## NaHoF4 (C2/m)
r2SCAN0 results
cell volume per atom: 12.9 Å3/atom

## wurtzite LaN (P63mc)
r2SCAN results
cell volume per atom: 21.9 Å3/atom
experimental value: LaN (Fm-3m): volume = 18.50 Å³/atom (diffraction)

## KCo2Al8Si (Cmmm)
r2SCAN results
cell volume per atom: 17.1 Å3/atom

## MoTeO6 (R-3)
HSE06 results
cell volume per atom: 12.3 Å3/atom

## VMn5Al2Si10 (P2)
r2SCAN results
cell volume per atom: 11.8 Å3/atom

## TiPd5Hg2 (Immm)
r2SCAN results
cell volume per atom: 16.2 Å3/atom

## MgZnSe2 (Pmc21)
r2SCAN+rVV10 results
cell volume per atom: 24.2 Å3/atom

## KHf4Al4C7 (P-3m1)
r2SCAN results
cell volume per atom: 12.9 Å3/atom

## HfGeO4 (I41/a)
r2SCAN+rVV10 results
cell volume per atom: 10.3 Å3/atom
experimental value: volume = 10.34 Å³/atom (diffraction)

## Nd3Au3As4 (I-43d)
r2SCAN results
cell volume per atom: 22.8 Å3/atom

## sodium metaniobate (R3c)
r2SCAN results
cell volume per atom: 12.0 Å3/atom
experimental value: volume = 11.93 Å³/atom (84 K, diffraction)

## Sc7B8O3 (P-3m1)
r2SCAN results
cell volume per atom: 10.3 Å3/atom

## ZrIBr (Pnnm)
r2SCAN results
cell volume per atom: 29.5 Å3/atom

## matlockite-type bismuth(III) oxyiodide
r2SCAN+rVV10 results
cell volume per atom: 24.5 Å3/atom
experimental value: volume = 24.34 Å³/atom (295 K, diffraction)

## Zn5BeSe4Br4 (Cmm2)
HSE06 results
cell volume per atom: 27.2 Å3/atom

## Sc2OS (P-3m1)
r2SCAN results
cell volume per atom: 16.3 Å3/atom